Simulation summary

crystal  experimental value  theory  D(E) averaged from about 0.2 eV below to about 0.2 eV above EF [states/eV per atom]  average band velocity magnitude at EF [10⁵ m/s]  spin polarization around the Fermi energy [%]  maximum atom-resolved spin moment [μ_B]
rock-salt iron(II) oxide  ordered moment 4.03 μB (for Fe, for the composition Fe₀.₉₉O, at 8 K, by neutron diffraction, on a powder)  LAK  0.606  3.276  -99.71  3.703